- WMn2B2 (Cmmm): r²SCAN calculated VBM–CBM gap 0.00 eV
- Cu5TeS4 (P-3m1): HSE06+D3 calculated VBM–CBM gap 0.00 eV
- BeSc₂SiN₄ (P2₁, #4): HSE calculated VBM–CBM gap 2.74 eV
- MgB₇ (Amm2, #38): HSE calculated VBM–CBM gap 1.37 eV; vs experiment: MgB7 (Imma): band gap 1.9 eV (single crystal, UV-vis spectroscopy)
- Mn₅Fe₂S₈ (Aea2, #41): HSE calculated VBM–CBM gap 1.69 eV
- C₁₈H₁₆N₄S₂ (P2₁/c, #14): HSE06+D3 calculated VBM–CBM gap 1.32 eV
- Ga₂HfO₅ (C2/c, #15): r²SCAN calculated VBM–CBM gap 3.94 eV
- Zr₇C₂ (P-3m1, #164): r²SCAN calculated VBM–CBM gap 0.00 eV
- YZr₃C₂O₂ (R-3m, #166): r²SCAN calculated VBM–CBM gap 0.00 eV
- SnSiS₃ (C2/m, #12): HSE calculated VBM–CBM gap 2.04 eV
- ScSiBi₄ (P-3, #147): r2SCAN+rVV10 calculated VBM–CBM gap 0.00 eV
- InAl₃P₄ (P-43m, #215): HSE calculated VBM–CBM gap 2.41 eV
- Cu₂WO₅ (C2/m, #12): r2SCAN+U calculated VBM–CBM gap 1.09 eV
- Ag₁₁Mg₁₁Fe₃AlO₃F₃₉ (P3, #143): HSE calculated VBM–CBM gap 3.23 eV
- LiBaAs (P-6m2, #187): HSEsol calculated VBM–CBM gap 1.13 eV
- Sr2Os2O7 (Fd-3m): HSE calculated VBM–CBM gap 1.01 eV